Calculated properties

Task: estimate the PBEsol result for Mg6Rh2Pt (space group P-3m1) (-2% biaxial strain in the (0001) plane).
Answer: computed band gap 0.00 eV

Task: estimate the HLE17 result for NiGaF5 (space group Immm) (on the lattice of ZnGaF5).
Answer: computed band gap 2.03 eV

Task: estimate the r²SCAN+D3(BJ) result for trigonal PtSSe (space group No. 156) (uniaxially strained by +1% along [11-20], zero transverse strain).
Answer: computed band gap 0.20 eV

Q: What does HSE06 give for CdGePAs (space group C2)?
A: The computed band gap is 1.11 eV.

Task: estimate the SOGGA result for InGa5P2Sb4 (space group P3m1).
Answer: computed band gap 0.00 eV

Task: estimate the LDA result for trigonal WHf2S2Se4 (space group No. 156) (uniaxially strained by +2.4% along [1-100], zero transverse strain).
Answer: computed band gap 0.00 eV

Q: What does HSE06 give for InAu2Sb (space group P-1)?
A: The computed band gap is 0.00 eV.

Task: estimate the r2SCAN result for tetragonal RuCo2Ir12 (space group No. 87).
Answer: computed band gap 0.00 eV

Q: What does HSE06 give for tetragonal barium tungstate ((100) in-plane biaxial strain of +1%)?
A: The computed band gap is 6.33 eV.

Task: estimate the AM05 result for orthorhombic CuY (space group No. 63).
Answer: computed band gap 0.00 eV
Measurements on CuY (B2 (CsCl type), Pm-3m) find a band gap of 0 eV (a metal, no gap).

Q: What does rVV10 give for C17H22B10 (space group P-1) (at 1.5 GPa)?
A: The computed band gap is 1.75 eV.

Q: What does MS2 give for Ni3Mg2Si Laves phase (uniaxially strained by -3% along [0001])?
A: The computed band gap is 0.00 eV.

Q: What does r2SCAN give for orthorhombic BiAu2Sr2 (space group No. 71)?
A: The computed band gap is 0.00 eV.

Q: What does HSE06 give for monoclinic InSbSe4 (space group No. 12)?
A: The computed band gap is 0.00 eV.

Q: What does HSE06 give for tetragonal SnInNaTe4 (space group No. 82)?
A: The computed band gap is 2.08 eV.

Q: What does LDA (VWN) give for γ-gallium selenide (space group No. 160) (pressurized to 3 GPa)?
A: The computed band gap is 0.70 eV.
Experimentally, GaSe (R3m) at ambient pressure has a band gap of 2.0 eV.

Task: estimate the r²SCAN0 result for Cd2InBiO6 (space group R3).
Answer: computed band gap 2.43 eV

Q: What does r2SCAN give for tetragonal Mn8Ge (space group No. 139)?
A: The computed band gap is 0.00 eV.

Q: What does LDA give for hexagonal Zn6La2Ca (space group No. 191) (uniaxially strained by +1.5% along [0001])?
A: The computed band gap is 0.00 eV.

Q: What does HSE06 give for tetragonal Pd2Ti (space group No. 139) (uniaxially strained by +3% along [100], zero transverse strain)?
A: The computed band gap is 0.00 eV.

Task: estimate the SG4 result for orthorhombic CuSrO2.
Answer: computed band gap 0.00 eV
Measurements on it find a band gap of 1.42 eV (single crystal, 300 K, polarized absorption).

Task: estimate the HSE06+D3(BJ) result for C2H6Br5SeTa (space group Cmc21).
Answer: computed band gap 2.91 eV

Task: estimate the r²SCAN+rVV10 result for bismuthinite (Bi2S3) (space group Pnma) (at 2 GPa).
Answer: computed band gap 1.45 eV
Experiment gives Bi2S3 (orthorhombic, Pnma) at ambient pressure a band gap of 1.25 eV.

Q: What does HSE06 give for hexagonal MoTa2S4Se2 (space group No. 187) ((0001) in-plane biaxial strain of +3%)?
A: The computed band gap is 0.00 eV.